First-principles data

We ran optB86b-vdW on ZrHfTeSe (Pm) (1:1 superlattice) and found that its calculated band gap is 0.00 eV.
When θ-TaN (P-6m2) is calculated with PET-MAD-S 1.6 (machine-learned potential), the enthalpy of formation is -1.34 eV atom⁻¹. In experiments on TaN (phase not stated), the formation enthalpy is -58.2 kcal/mol (298 K).
When CsCN (R3m) is calculated with mTASK, the calculated band gap is 7.20 eV.
When CdCN₂ (R-3m) is calculated with r2SCAN, the volume is 13.2 Å^3/atom. Experimentally, CdCN2 (R-3m) has a volume of 13.10 Å³/atom (diffraction).
We ran PBEsol on AlRbS₂ (Ama2) and found that its me* is 0.36 m_e.
We ran r2SCAN on Au₄K₂AsP (C2) (3:3 superlattice) and found that its me* is 0.36 m_e.
We ran HSE06 on PbSnTi₆ (P-3) (3:3 superlattice) and found that its density of states within about 0.4 eV of the Fermi energy is 0.938 states/eV per atom.
We ran LDA on KLaF₄ (P4/mmm) and found that its volume is 15.9 Å^3/atom.
We ran PET-MAD-S 1.6 (machine-learned potential) on InCuSeS (Pmm2) (1:1 superlattice) and found that its Hill-averaged shear modulus GH is 22.63 GPa, its Hill-averaged Young's modulus is 60.76 GPa, its largest normal-mode wavenumber at the simulation cell's Brillouin-zone center is 280.5 cm^-1, its νH is 0.343, its speed of sound (longitudinal, polycrystalline) is 4.237 km s⁻¹ and its vt (polycrystal) is 2.074 km s⁻¹.
When Gd2BiO2 (I4/mmm) is calculated with HSE06, the enthalpy of formation is -2.74 eV atom⁻¹.
We ran HSE06 on NdCd (Pm-3m) (remark: doubtful: the run may have ended in a false, metastable or unconverged electronic or spin state) and found that its density of states within about 0.4 eV of the Fermi energy is 2.273 states/eV per atom, its spin polarisation of the electronic states near the Fermi level is 72.60 % and its highest spin magnetic moment among all atomic sites is 3.819 Bohr magnetons.
We ran r2SCAN on GaAlCu₂O₄ (P2/m) (1:1 superlattice) and found that its me* is 0.59 m_e.
We ran r2SCAN on RuPtCuAl3 (Cmmm) (2 + 2 superlattice) and found that its volume is 13.5 Å^3/atom.
We ran r2SCAN on Pt₂CoMnFe₄ (P-6m2) (1:1 superlattice) and found that its net magnetization is 2.28 μB/atom.
We ran r2SCAN on cubic CaSiO3 perovskite (Pm-3m) and found that its volume is 9.1 Å^3/atom. In the lab, CaSiO3 (P-1) shows a volume of 13.23 Å³/atom (diffraction).
We ran PBEsol on SnMgO₃ (Cmcm) and found that its optical absorption threshold at 10 per micron is 3.722 eV, its spectral reflectance at 589 nm is 14.56 %, its index of refraction at 589 nm is 2.233, its optical extinction coefficient at a wavelength of 589 nm is 0.039, its index of refraction at 193 nm is 2.351 and its optical extinction coefficient at a wavelength of 193 nm is 0.640.